{"formula": "SrPt", "sg": "Pm-3m", "xc": "the learned potential PET-MAD, at its own relaxed structure and not DFT's", "MLIP-relaxed volume [A^3/atom]": 24.46, "E_f (MLIP energies, MLIP-relaxed geometries) [eV/atom]": -0.788, "energy relative to competing phases from a machine-learning potential at its own optimized geometries [meV per atom]": 101}
{"formula": "Sc4Si3Te5", "sg": "P-42m", "xc": "the learned potential PET-MAD, at its own relaxed structure and not DFT's", "MLIP-relaxed volume [A^3/atom]": 22.43, "E_f (MLIP energies, MLIP-relaxed geometries) [eV/atom]": -0.910, "energy relative to competing phases from a machine-learning potential at its own optimized geometries [meV per atom]": 201}
{"formula": "Ba3La2Gd2O9", "sg": "R3", "xc": "the learned potential PET-OMATPES, at its own relaxed structure and not DFT's", "MLIP-relaxed volume [A^3/atom]": 18.65, "E_f (MLIP energies, MLIP-relaxed geometries) [eV/atom]": -3.374, "energy relative to competing phases from a machine-learning potential at its own optimized geometries [meV per atom]": 33}
{"formula": "K2Li3YO4", "sg": "P-1", "xc": "the learned potential PET-MAD, at its own relaxed structure and not DFT's", "MLIP-relaxed volume [A^3/atom]": 13.47, "E_f (MLIP energies, MLIP-relaxed geometries) [eV/atom]": -2.242, "energy relative to competing phases from a machine-learning potential at its own optimized geometries [meV per atom]": 45}
{"formula": "Ca2AcCu2Si2", "sg": "Immm", "xc": "the learned potential PET-MAD, at its own relaxed structure and not DFT's", "MLIP-relaxed volume [A^3/atom]": 23.93, "E_f (MLIP energies, MLIP-relaxed geometries) [eV/atom]": -0.427, "energy relative to competing phases from a machine-learning potential at its own optimized geometries [meV per atom]": 60}
{"formula": "IrPt2B2", "sg": "P6_3/mmc", "xc": "the learned potential PET-MAD, at its own relaxed structure and not DFT's", "MLIP-relaxed volume [A^3/atom]": 12.00, "E_f (MLIP energies, MLIP-relaxed geometries) [eV/atom]": -0.218, "energy relative to competing phases from a machine-learning potential at its own optimized geometries [meV per atom]": 65}
{"formula": "KLiBi2O6", "sg": "R3", "xc": "the learned potential PET-MAD, at its own relaxed structure and not DFT's", "MLIP-relaxed volume [A^3/atom]": 17.07, "E_f (MLIP energies, MLIP-relaxed geometries) [eV/atom]": -1.297, "energy relative to competing phases from a machine-learning potential at its own optimized geometries [meV per atom]": 22}
{"formula": "RbHf2N3", "sg": "P-3m1", "xc": "the learned potential PET-MAD, at its own relaxed structure and not DFT's", "MLIP-relaxed volume [A^3/atom]": 14.34, "E_f (MLIP energies, MLIP-relaxed geometries) [eV/atom]": -1.569, "energy relative to competing phases from a machine-learning potential at its own optimized geometries [meV per atom]": -75}
{"formula": "HfBeBi", "sg": "Cmcm", "xc": "the learned potential PET-MAD, at its own relaxed structure and not DFT's", "MLIP-relaxed volume [A^3/atom]": 21.42, "E_f (MLIP energies, MLIP-relaxed geometries) [eV/atom]": -0.266, "energy relative to competing phases from a machine-learning potential at its own optimized geometries [meV per atom]": -19}
{"formula": "CaMg2Al20", "sg": "P4/nmm", "xc": "the learned potential PET-MAD, at its own relaxed structure and not DFT's", "MLIP-relaxed volume [A^3/atom]": 17.32, "E_f (MLIP energies, MLIP-relaxed geometries) [eV/atom]": -0.015, "energy relative to competing phases from a machine-learning potential at its own optimized geometries [meV per atom]": 36}
{"formula": "Sc3PtC", "sg": "Pm-3m", "xc": "the learned potential PET-MAD, at its own relaxed structure and not DFT's", "MLIP-relaxed volume [A^3/atom]": 17.19, "E_f (MLIP energies, MLIP-relaxed geometries) [eV/atom]": -0.858, "energy relative to competing phases from a machine-learning potential at its own optimized geometries [meV per atom]": 85}
{"formula": "RhSe", "sg": "R-3m", "xc": "the learned potential PET-MAD, at its own relaxed structure and not DFT's", "MLIP-relaxed volume [A^3/atom]": 19.35, "E_f (MLIP energies, MLIP-relaxed geometries) [eV/atom]": -0.247, "energy relative to competing phases from a machine-learning potential at its own optimized geometries [meV per atom]": 187, "experimental value": "RhSe (P63/mmc): volume 15.95 Å³/atom (diffraction)"}
{"formula": "CsYZr3N5", "sg": "P6_3mc", "xc": "the learned potential PET-MAD, at its own relaxed structure and not DFT's", "MLIP-relaxed volume [A^3/atom]": 14.75, "E_f (MLIP energies, MLIP-relaxed geometries) [eV/atom]": -1.647, "energy relative to competing phases from a machine-learning potential at its own optimized geometries [meV per atom]": 42}
{"formula": "CsLi4GaO4", "sg": "C222", "xc": "the learned potential PET-MAD, at its own relaxed structure and not DFT's", "MLIP-relaxed volume [A^3/atom]": 12.25, "E_f (MLIP energies, MLIP-relaxed geometries) [eV/atom]": -1.965, "energy relative to competing phases from a machine-learning potential at its own optimized geometries [meV per atom]": 56}
{"formula": "AcCuSi3", "sg": "I4mm", "xc": "the learned potential PET-MAD, at its own relaxed structure and not DFT's", "MLIP-relaxed volume [A^3/atom]": 18.75, "E_f (MLIP energies, MLIP-relaxed geometries) [eV/atom]": -0.279, "energy relative to competing phases from a machine-learning potential at its own optimized geometries [meV per atom]": 102}
{"formula": "BaSnI", "sg": "R-3m", "xc": "the learned potential PET-MAD, at its own relaxed structure and not DFT's", "MLIP-relaxed volume [A^3/atom]": 43.42, "E_f (MLIP energies, MLIP-relaxed geometries) [eV/atom]": -1.355, "energy relative to competing phases from a machine-learning potential at its own optimized geometries [meV per atom]": 60}
{"formula": "Ca3ScGe4", "sg": "Pm", "xc": "the learned potential PET-MAD, at its own relaxed structure and not DFT's", "MLIP-relaxed volume [A^3/atom]": 23.12, "E_f (MLIP energies, MLIP-relaxed geometries) [eV/atom]": -0.744, "energy relative to competing phases from a machine-learning potential at its own optimized geometries [meV per atom]": 55}
{"formula": "ZrNbSe", "sg": "P4/nmm", "xc": "the learned potential PET-MAD, at its own relaxed structure and not DFT's", "MLIP-relaxed volume [A^3/atom]": 20.94, "E_f (MLIP energies, MLIP-relaxed geometries) [eV/atom]": -0.978, "energy relative to competing phases from a machine-learning potential at its own optimized geometries [meV per atom]": 68}
{"formula": "YCu2As2", "sg": "Cmcm", "xc": "the learned potential PET-MAD, at its own relaxed structure and not DFT's", "MLIP-relaxed volume [A^3/atom]": 17.26, "E_f (MLIP energies, MLIP-relaxed geometries) [eV/atom]": -0.713, "energy relative to competing phases from a machine-learning potential at its own optimized geometries [meV per atom]": 46}
{"formula": "LaScGe2", "sg": "Pmmn", "xc": "the learned potential PET-MAD, at its own relaxed structure and not DFT's", "MLIP-relaxed volume [A^3/atom]": 22.95, "E_f (MLIP energies, MLIP-relaxed geometries) [eV/atom]": -0.855, "energy relative to competing phases from a machine-learning potential at its own optimized geometries [meV per atom]": 89}